Crystal, Symmetry, System, Functional, Remark, Highest optical phonon frequency at Γ [cm^-1], measured
C (carbon), -, 2D sheet, LAK, without LO-TO splitting, 1606, -
ScCuOTe, "Pmm2, no. 25", -, PBE, without LO-TO splitting, 399, -
ordered InP0.5As0.5, "P-4m2, no. 115", +1.6% biaxial strain in the (110) plane, LDA, without LO-TO splitting, 300, -
rutile SnO2, P42/mnm, -, r2SCAN, without LO-TO splitting, 763, "highest zone-centre phonon 773 cm⁻¹ (rutile (cassiterite), Raman)"
Cu2Te, Fm-3m, at 3 GPa, PET-OMat-S (machine-learned potential), without LO-TO splitting, 128, -
AgSn, "Pm-3m, no. 221", -, MACE-MPA-0 (machine-learned potential), without LO-TO splitting, 70, -
wurtzite gallium arsenide, "P6_3mc, no. 186", +0.75% biaxial strain in the (0001) plane, GFN1-xTB (tight binding), without LO-TO splitting, 210, "GaAs (P63mc): highest zone-centre phonon 267 cm⁻¹ (nanostructure, Raman scattering at room temperature)"
WZ indium phosphide, -, -1% biaxial strain in the (0001) plane, Vashishta (force field), without LO-TO splitting, 362, "unstrained InP (zinc blende, F-43m): highest zone-centre phonon 302 cm⁻¹ (confocal micro-Raman)"
Pt3Zn3GaSn, Amm2, -, PET-OMAD-S (machine-learned potential), without LO-TO splitting, 217, -
ordered PbS0.5Se0.5, -, 2D sheet, PBEsol, without LO-TO splitting, 244, -
SnGeSi6, R3m, "+3.6% biaxial strain in the (0001) plane, other dimensions held", GFN1-xTB (tight binding), without LO-TO splitting, 404, -
HfSnS4, "P-3m1, no. 164", -0.8% biaxial strain in the (0001) plane, PBE+D3(BJ), without LO-TO splitting, 361, -
hexagonal zinc indium sulfide, "P6_3mc, no. 186", -, PET-OMat-S+D3(BJ) (machine-learned potential), without LO-TO splitting, 368, -
Sb2Se2Te, R-3m, +1% biaxial strain in the (0001) plane, PET-OMAD-S+D3(BJ) (machine-learned potential), without LO-TO splitting, 182, -
ordered K0.5Li0.5Te, "P6_3/mmc, no. 194", at 6 GPa, AM05, without LO-TO splitting, 260, -
NbWMo2Se8, "Pmm2, no. 25", -, rev-vdW-DF2, without LO-TO splitting, 322, -